Computed values

Task: estimate the PBEsol result for KNaPRb in P6_3mc (remark: without LO-TO splitting).
Answer: highest optical phonon frequency at Γ 176 cm⁻¹

Q: What does MS0 give for Pt4S5Te3 in Pm?
A: The computed electronic band gap is 0.00 eV.

Q: What does HSE06 give for AuPd4Sb in R-3m?
A: The computed electronic band gap is 0.00 eV.

Q: What does HSE06 give for Hf3O15Pb5Ti2 in R3m (at 10 gigapascals)?
A: The computed electronic band gap is 3.79 eV.

Task: estimate the OFR2 result for CaFeN3 in Cmcm (remark: doubtful: it includes the strain energy of another functional's geometry).
Answer: ΔHf -0.52 eV/atom

Task: estimate the PBEsol result for Br6CoSn in R-3.
Answer: Hill shear modulus 17.58 GPa, Hill-averaged Young's modulus 43.19 GPa, stiffness matrix element C11 42.20 GPa, stiffness matrix element C12 9.65 GPa, stiffness matrix element C13 20.59 GPa and stiffness matrix element C33 62.82 GPa

Task: estimate the HSE06 result for AgAl4Li3O8 in R-3m.
Answer: CBM effective mass 0.69 m_0

Task: estimate the r2SCAN result for Bi5InSr2 in I4/mmm (relaxed from I4/mmm).
Answer: ΔHf -0.47 eV/atom

Task: estimate the PBEsol result for AlO4Os in P2_1/c.
Answer: magnetic moment 0.10 Bohr magnetons per atom

Task: estimate the PET-OMat-S (machine-learned potential) result for rock salt zinc oxide in Fm-3m (+1.5% uniaxial strain parallel to [001]).
Answer: volume per atom 10.3 Å3/atom
In experiments on unstrained ZnO (P63mc), the volume is 11.90 Å³/atom (293 K, diffraction).

Task: estimate the PBEsol result for CuNb8Ni3 in C2/m.
Answer: lowest optical phonon frequency at Γ (imaginary shown as negative) 103.7 cm⁻¹

Task: estimate the PET-OMAD-S (machine-learned potential) result for HfNb2N in P4/nmm.
Answer: lowest optical phonon frequency at Γ (imaginary shown as negative) 64.16 cm⁻¹

Task: estimate the MACE-MPA-0 (machine-learned potential) result for Pd5Pt in C2/m.
Answer: ΔHf -0.02 eV/atom

Q: What does PET-OMAD-S (machine-learned potential) give for CsRbCd2SbAs in Imm2?
A: The volume per atom is 32.2 Å3/atom.

Task: estimate the N12 result for full-Heusler LuNi2Sn (constrained to the UNi2Sn lattice).
Answer: bulk elastic modulus 107 GPa

Task: estimate the MACE-MPA-0 (machine-learned potential) result for CdO8Zn7 in P3m1.
Answer: volume per atom 12.9 Å3/atom

Task: estimate the PBEsol result for S4V5 in I4/m ((100) biaxial strain, ε = +1.2%).
Answer: computed electronic band gap 0.00 eV

Q: What does r2SCAN give for VTa5C6 in C2/m?
A: The ΔHf is -0.69 eV/atom.

Q: What does rev-vdW-DF2 give for Hf2Pt2S10V in P-3m1?
A: The ΔHf is -1.05 eV/atom.

Q: What does PBEsol give for Br4Cl2RuTl2 in C2/m?
A: The electronic DOS in a window of about ±0.2 eV centered on the Fermi energy is 0.539 states/eV per atom, the spin polarization around the Fermi energy is -91.14 % and the maximum spin magnetic moment on a single atom is 1.281 μB.

Task: estimate the PBEsol result for Co2Sn3 in P-4c2 (biaxially strained by +2% in the (001) plane, cell otherwise fixed).
Answer: electronic DOS in a window of about ±0.4 eV centered on the Fermi energy 0.718 states/eV per atom and half-trace of the in-plane stress tensor (compression negative) 5.142 GPa

Task: estimate the HSE12 result for Co2Cu3Ni6Ru4 in C2/m.
Answer: computed electronic band gap 0.00 eV

Q: What does HSE06 give for AgAuS4SiZn in I-4 (biaxially strained by +2% in the (001) plane, cell otherwise fixed)?
A: The computed electronic band gap is 1.80 eV.

Task: estimate the PBEsol result for Ag3Cr in Pm-3m.
Answer: computed electronic band gap 0.00 eV

Task: estimate the r2SCAN result for Cl4Cs2I2Nb in I4/mmm.
Answer: lattice parameter along the a axis 7.871 Å, lattice parameter c 10.43 Å, crystallographic density Dx 3.878 g/cm^3 and mean NN distance 2.820 Å

Task: estimate the PBEsol0 result for wurtzite-stannite CdCu2S4Si ((010) biaxial strain, ε = +0.75%).
Answer: computed electronic band gap 2.92 eV
Measurements on unstrained CdCu2S4Si (orthorhombic, Pmn21) find a band gap of 2.45 eV.

Task: estimate the PBEsol+DMFT result for CuSiF6 (copper(II) hexafluorosilicate) in P-1 (constrained to the CuGeF6 lattice).
Answer: largest screened d-shell local moment in the paramagnetic phase 0.972 μB and largest instantaneous d-shell magnetic moment 0.986 μB

Task: estimate the HSE06+D3(BJ) result for S2Sb in C2/m (relaxed from C2/m).
Answer: computed electronic band gap 1.71 eV

Q: What does r2SCAN give for C6CrSi4W in P3m1?
A: The ΔHf is 0.01 eV/atom.

Task: estimate the PET-OMAD-S+D3(BJ) (machine-learned potential) result for C7H3F2N in P2_1/m (at 1 gigapascals).
Answer: volume per atom 10.3 Å3/atom
Experimentally, C7H3F2N (P21/m) at ambient pressure has a volume of 11.80 Å³/atom (172 K, diffraction).

Q: What does MACE-MPA-0 (machine-learned potential) give for Ag2Au7 in P-31m?
A: The ΔHf is -0.03 eV/atom.

Q: What does MACE-MPA-0 (machine-learned potential) give for anti-La2O3-type magnesium nitride?
A: The volume per atom is 11.6 Å3/atom.